{"compound": "tetragonal InAl3Ru4La2B2", "space_group": "I4mm", "method": "r2SCAN", "crystallographic density Dx [g/cm3]": 7.207, "average nearest-neighbor distance ⟨dNN⟩ [Å]": 2.398, "unit-cell parameter a [Å]": 5.994, "lattice parameter c [Å]": 11.54, "average distance from Al to its 6 nearest neighbors [Å]": 2.649, "average distance from In to its 6 nearest neighbors [Å]": 2.779}
{"compound": "stannite SnHgCu2Te4", "system": "Ge on the Te site, 1 in 16", "method": "PBEsol", "energy of substitution [eV]": 1.16}
{"compound": "tetragonal Rh2LaB2N", "space_group": "I4/mmm", "system": "(100) face, 7.7 Å film", "method": "MS0", "remark": "doubtful: it includes the strain energy of another functional's geometry", "surface formation energy [J/m²]": 2.01}
{"compound": "trigonal Al3AgTi2", "space_group": "P3m1", "system": "(11-20) face, 4.4 Å film", "method": "HSE12s", "computed energy gap [eV]": 0.00}
{"compound": "tetragonal BiSn4In10", "space_group": "I4/m", "system": "(100) face, 11.2 Å film", "method": "r2SCAN", "average nearest-neighbor distance ⟨dNN⟩ [Å]": 2.993, "film thickness measured between the outermost atomic centers [Å]": 9.318, "smallest interatomic separation [Å]": 2.963}
{"compound": "Ni3Al", "space_group": "Pmmn", "system": "(100) surface, 4.0 Å film", "method": "PBEsol", "density of electronic states g(E) within roughly 0.2 eV on either side of the Fermi level [states/eV per atom]": 1.588}
{"compound": "galaxite (Al2MnO4)", "lab value": "formation enthalpy -3.1098 eV/atom (298 K)", "method": "PBEsol", "remark": "not the ground state; doubtful: two programs disagree under PBEsol", "heat of formation [eV atom⁻¹]": -2.64}
{"compound": "TiPtSe4", "system": "Nb substituting for Ti in a sheet, 1 in 6", "method": "r2SCAN", "unit-cell parameter a [Å]": 3.621, "lattice parameter b [Å]": 6.038, "geometric thickness (center to center of the outermost atoms) [Å]": 3.408, "average distance from the dopant site to its 6 nearest neighbors [Å]": 2.601, "ΔA_atom/A_atom [%]": 0.166}
{"compound": "tetragonal NiCs2BrCl5", "space_group": "I4mm", "method": "PET-OMat-S (machine-learned potential)", "elastic tensor component C44 [GPa]": 3.64, "polycrystalline Poisson's ratio ν (Hill average)": 0.335}
{"compound": "chalcopyrite CdGeP2", "space_group": "I-42d", "system": "Se substituting for P, 1 in 16", "method": "PBEsol", "energy of substitution [eV]": 0.30}
{"compound": "hexagonal Fe3Si", "space_group": "P63/mmc", "system": "(0001) face, 8.1 Å film", "lab value": "bulk Fe3Si (Fm-3m): band gap 0 eV (metallic, no gap)", "method": "HSE06", "computed energy gap [eV]": 0.00}
{"compound": "orthorhombic Al2Ag2La", "space_group": "Cmme", "system": "Pt on the Ag site (4-fold site), 1 in 12", "method": "r2SCAN", "energy of substitution [eV]": -1.82}
{"compound": "tetragonal PdRb2H4", "space_group": "I4/mmm", "method": "PBEsol", "K0 [GPa]": 14}
{"compound": "trigonal CrMgRbCsH6", "space_group": "P3m1", "method": "HSE06", "θD from the mean sound velocity [K]": 256.7}
{"compound": "orthorhombic TlU2Se6", "space_group": "Immm", "lab value": "a = 4.039, b = 5.552, c = 21.646 Å (single crystal, 100 K, single-crystal XRD, on the paper's own axes)", "method": "PBEsol", "unit-cell parameter a [Å]": 3.904, "lattice parameter b [Å]": 5.485, "lattice parameter c [Å]": 21.42, "crystallographic density Dx [g/cm3]": 8.357, "average nearest-neighbor distance ⟨dNN⟩ [Å]": 2.834, "smallest interatomic separation [Å]": 2.715}
{"compound": "rhombohedral InSbGeTe4", "space_group": "R3m", "system": "sheet, 1 layer", "method": "optPBE-vdW", "cleaving energy [J/m²]": 0.33}
{"compound": "orthorhombic AlW5Ta6", "space_group": "Immm", "system": "(001) face, 20.5 Å film", "method": "LDA", "density of electronic states g(E) within roughly 0.2 eV on either side of the Fermi level [states/eV per atom]": 0.702}
{"compound": "β-Ge3N4", "system": "Au on the Ge site, 1 in 18", "method": "DSH", "computed widest band gap in the vicinity of the Fermi level [eV]": 2.475, "computed energy of the lowest unoccupied state relative to the highest occupied state [eV]": 2.475, "net magnetic moment of the simulation cell (spin only) [Bohr magnetons]": 1, "maximum local spin moment [Bohr magnetons]": 0.401}
{"compound": "rhombohedral SrLi4As2", "space_group": "R-3m", "system": "(11-20) face, 6.6 Å film", "method": "LDA", "surface formation energy [J/m²]": 0.96}
{"compound": "trigonal Ni8Co3Fe", "space_group": "P-31m", "system": "(10-10) face, 3.7 Å film", "method": "HSEsol", "remark": "doubtful: the cells may be in different spin or electronic states, so their differences needn't come from the stated change", "total magnetic moment per atom [μ_B/atom]": 1.37}
{"compound": "tetragonal Ga5PtRh4", "space_group": "P4/mmm", "system": "neutral Pt vacancy, 40-atom cell", "method": "r2SCAN", "average displacement of first-nearest-neighbor atoms away from the defect site [Å]": -0.059, "max. displacement of host atoms [Å]": 0.095}
{"compound": "monoclinic Au4BaAs2", "space_group": "C2/m", "method": "rVV10", "density of electronic states g(E) within roughly 0.2 eV on either side of the Fermi level [states/eV per atom]": 0.286}
{"compound": "monoclinic Ca5S4Se", "space_group": "C2/m", "method": "MACE-MPA-0+D3(BJ) (machine-learned potential)", "atomic volume [A^3/atom]": 23.1}
{"compound": "triclinic Bi2Ca15Sr3Te16", "space_group": "P1", "system": "close pair", "method": "r2SCAN", "remark": "doubtful: the cells may be in different spin or electronic states, so their differences needn't come from the stated change", "pair interaction energy E_int (negative values indicate attraction) [eV]": -0.841}